With DFT (r2SCAN), we obtain for VRe (#221) a computed bandgap energy of 0.00 eV.

Calculations on Li3AgTe (#176) with SevenNet-l3i5 (machine-learned potential) yield a frequency of the lowest Γ-point optical mode (negative values denote imaginary frequencies) of -72.83 1/cm.

With PET-OMat-S (machine-learned potential), we obtain for Co3NiMn4 (#229) a VRH shear modulus G of 85.87 GPa, a Young's modulus (Voigt–Reuss–Hill average) of 219.2 GPa, a highest Γ-point phonon frequency of the simulation cell of 291.7 1/cm, an E_mix (ref. NiMn and CoMn, both Pm-3m) of 0.230 meV atom⁻¹, a Poisson's ratio from the Hill-averaged bulk and shear moduli of 0.276 and a polycrystalline longitudinal sound velocity of 5.903 km/s.

With DFT (r2SCAN), we obtain for Nb3V2Cr (#65) (+3.6% (001) biaxial strain) a frequency of the lowest Γ-point optical mode (negative values denote imaginary frequencies) of 117.7 1/cm.

Calculations on Be2Zn3CdSe2Te4 (#5) with DFT (PBEsol) yield an isotropic aggregate VS of 2.159 km/s and a Debye temperature from elastic wave velocities of 245.9 K.

Calculations on InCu4Sn (#216) (in the AgCu4Sn lattice) with DFT (r2SCAN) yield an intrinsic resistivity at 300 K of 7.0 uOhm cm.

Calculations on Sr2CdSb2 (#36) with DFT (PBEsol) yield a formation energy per atom of -0.86 eV atom⁻¹.

Calculations on Al2B (#164) with BEEF-vdW yield a frequency of the lowest Γ-point optical mode (negative values denote imaginary frequencies) of 267.4 1/cm.

Calculations on In4Al4NAs7 (R3m) with hybrid DFT (HSE06) yield an atomic volume of 23.8 Å³ per atom.

Calculations on InAl3As2Sb2 (#160) (-3% (0001) biaxial strain) with DFT (r2SCAN) (remark: without LO-TO splitting) yield a highest phonon wavenumber at q = 0 (without LO–TO splitting) of 378 1/cm.

With DFT (PBEsol), we obtain for InGa5As3Sb3 (#156) (+1.6% (0001) biaxial strain) a frequency of the lowest Γ-point optical mode (negative values denote imaginary frequencies) of 30.02 1/cm.

With DFT (PBEsol), we obtain for ordered Mg0.5Hg0.5Te (#115) (ε_biax = +1% in the (001) plane, all other strains zero) (remark: without LO-TO splitting) a highest phonon wavenumber at q = 0 (without LO–TO splitting) of 242 1/cm.

Calculations on CdZnSSe (#160) with DFT-LDA yield a computed Eg (direct) of 0.864 eV. Measurements on Cd0.5Zn0.5S0.5Se0.5 (wurtzite, P63mc) find a band gap of 2.45 eV (film, 300 K, optical transmission).

Calculations on FeIn (#123) with MACE-MPA-0 (machine-learned potential) yield a frequency of the lowest Γ-point optical mode (negative values denote imaginary frequencies) of 168.5 1/cm.

With DFT (r2SCAN), we obtain for AuLi4 (#139) a computed bandgap energy of 0.00 eV.

With DFT (PBEsol), we obtain for cadmium telluride (CdTe) (shear strain of +3% between the [001] and [110] directions) (remark: without LO-TO splitting) a highest phonon wavenumber at q = 0 (without LO–TO splitting) of 142 1/cm. Experimentally, unstrained CdTe (F-43m) has a highest zone-centre phonon of 141 cm⁻¹ (Raman scattering).